Compound  Space group  System  Method  Remark  Result  measured
BaLaCuS2Te  Cmcm  -  RS-DDH  -  calculated electronic band gap 1.87 eV  -
MgAu2SiSe4  Pmn21  -  DFT (PBEsol)  without LO-TO splitting  highest-frequency Γ mode without LO–TO splitting 420 cm^-1  -
rhombohedral phosphorus  -  -  PET-OMAD-S (machine-learned potential)  -  average volume per atom 14.9 Å³ per atom  P (Cmce): volume = 19.03 Å³/atom (293 K, diffraction)
SnSi7  I-42m  -2% (001) biaxial strain  rev-vdW-DF2  -  energy relative to the unstrained structure 8.391 meV atom⁻¹; mean biaxial stress (tension positive) -3.109 GPa  -